{"formula": "hexagonal AgB", "sg": "P6_3/mmc, No. 194", "xc": "r²SCAN", "volume [Å³ per atom]": 12.9}
{"formula": "ScNbNi2", "sg": "Pm", "xc": "PBEsol", "volume [Å³ per atom]": 14.7}
{"formula": "ZrMoS4", "sg": "P-6m2", "case": "-1.5% uniaxial strain along [11-20]", "xc": "PBE+D3(BJ)", "volume [Å³ per atom]": 19.2}
{"formula": "monoclinic ordered Mg0.25Zn0.75O", "sg": "Pc, No. 7", "xc": "r²SCAN", "volume [Å³ per atom]": 11.9}
{"formula": "trigonal GaGe2SbTe5", "sg": "P3m1, No. 156", "case": "biaxially strained by +0.75% in the (0001) plane", "xc": "rVV10", "volume [Å³ per atom]": 30.1}
{"formula": "Hf2TiGeO8", "sg": "P2/m", "xc": "SevenNet-0 (machine-learned potential)", "volume [Å³ per atom]": 11.5}
{"formula": "monoclinic Ni3CoGeSi3", "sg": "Pm, No. 6", "xc": "PBEsol", "volume [Å³ per atom]": 12.0}
{"formula": "rhombohedral HfTi4CN4", "sg": "R3m, No. 160", "case": "+1% uniaxial strain parallel to [11-20]", "xc": "PET-MAD-S 1.6 (machine-learned potential)", "volume [Å³ per atom]": 10.2}
{"formula": "trigonal ordered Hf0.25Zr0.75Se2", "sg": "P-3m1, No. 164", "case": "biaxially strained by +1% in the (0001) plane", "xc": "MACE-MPA-0+D3(BJ) (machine-learned potential)", "volume [Å³ per atom]": 24.8}
{"formula": "w-BN", "sg": "P63mc", "case": "+0.75% biaxial strain in the (0001) plane", "xc": "PBE", "volume [Å³ per atom]": 6.1, "experiment": "unstrained BN (F-43m): volume = 5.91 Å³/atom (diffraction)"}
{"formula": "orthorhombic ordered Zr0.25Ti0.75S2", "sg": "C222, No. 21", "xc": "PBE", "volume [Å³ per atom]": 21.3}
{"formula": "orthorhombic Co5Re3", "sg": "Pmm2, No. 25", "xc": "PET-OMat-S (machine-learned potential)", "volume [Å³ per atom]": 12.5}
{"formula": "wurtzite boron phosphide", "sg": "P6_3mc, No. 186", "case": "+3% uniaxial strain parallel to [11-20]", "xc": "MACE-MPA-0 (machine-learned potential)", "volume [Å³ per atom]": 12.0, "experiment": "unstrained BP (F-43m): volume = 11.68 Å³/atom (diffraction)"}
{"formula": "Ti2Ta2NbCo5", "sg": "P4/mmm", "case": "+1.5% biaxial strain in the (110) plane", "xc": "PBE", "volume [Å³ per atom]": 13.8}
{"formula": "tetragonal ZnSnO2", "sg": "P4mm, No. 99", "case": "2 GPa", "xc": "PBE+D3(BJ)", "volume [Å³ per atom]": 15.5}
{"formula": "CrBr3", "sg": "R-3", "case": "-1% uniaxial strain along [1-100]", "xc": "rev-vdW-DF2", "volume [Å³ per atom]": 26.1, "experiment": "unstrained CrBr3 (R-3): volume = 25.74 Å³/atom (diffraction)"}
{"formula": "trigonal AuCu2Ag", "sg": "P3m1, No. 156", "case": "biaxially strained by -1.2% in the (10-10) plane", "xc": "PBEsol", "volume [Å³ per atom]": 14.2}
{"formula": "Ru (ruthenium metal)", "xc": "r²SCAN", "volume [Å³ per atom]": 13.5, "experiment": "volume = 13.55 Å³/atom (diffraction)"}
{"formula": "tetragonal V4SiSb2", "sg": "I4/mcm, No. 140", "xc": "PBE", "volume [Å³ per atom]": 16.3}
{"formula": "monoclinic Ge2BiSbTe5", "sg": "Cm, No. 8", "case": "biaxially strained by -0.75% in the (001) plane", "xc": "PET-MAD-S 1.6 (machine-learned potential)", "volume [Å³ per atom]": 32.3}
{"formula": "cubic ordered Mg0.25Zn0.75S", "sg": "Pm-3m, No. 221", "xc": "SevenNet-l3i5 (machine-learned potential)", "volume [Å³ per atom]": 17.1}
{"formula": "orthorhombic PbSiGe2", "sg": "Pmm2, No. 25", "xc": "PET-OMAD-S (machine-learned potential)", "volume [Å³ per atom]": 26.0}
{"formula": "rhombohedral ordered Ga0.5Al1.5O3", "sg": "R-3, No. 148", "case": "-3% uniaxial strain parallel to [0001]", "xc": "CHGNet 0.3.0 (machine-learned potential)", "volume [Å³ per atom]": 9.5}
{"formula": "hexagonal BaInPI2", "sg": "P-6m2, No. 187", "case": "6 GPa", "xc": "rVV10", "volume [Å³ per atom]": 34.8}
{"formula": "orthorhombic Mo2NbTi", "sg": "Imm2, No. 44", "xc": "r²SCAN", "volume [Å³ per atom]": 16.3}
{"formula": "trigonal Mo3ZrSe5Te3", "sg": "P3m1, No. 156", "xc": "rev-vdW-DF2", "volume [Å³ per atom]": 23.0}
{"formula": "Zr4WC5", "sg": "R-3m", "case": "-1.5% uniaxial strain along [0001]", "xc": "PBEsol", "volume [Å³ per atom]": 12.1}
{"formula": "orthorhombic NbScSr2O6", "sg": "Amm2, No. 38", "xc": "MACE-MPA-0 (machine-learned potential)", "volume [Å³ per atom]": 14.0}
{"formula": "orthorhombic V2NaO5", "sg": "Cmcm, No. 63", "xc": "PBEsol", "volume [Å³ per atom]": 14.1, "experiment": "V2NaO5 (Pmmn): volume = 12.12 Å³/atom (diffraction)"}
{"formula": "tetragonal ZnAl", "sg": "P4/mmm, No. 123", "xc": "PET-MAD-S 1.6 (machine-learned potential)", "volume [Å³ per atom]": 15.7}
{"formula": "beta-strontium disilicide", "sg": "I4_1/amd, No. 141", "xc": "CHGNet 0.3.0 (machine-learned potential)", "volume [Å³ per atom]": 23.3, "experiment": "volume = 22.63 Å³/atom (diffraction)"}
{"formula": "orthorhombic AlB3N4", "sg": "Imm2, No. 44", "case": "0.5 GPa", "xc": "PET-OMat-S+D3(BJ) (machine-learned potential)", "volume [Å³ per atom]": 10.4}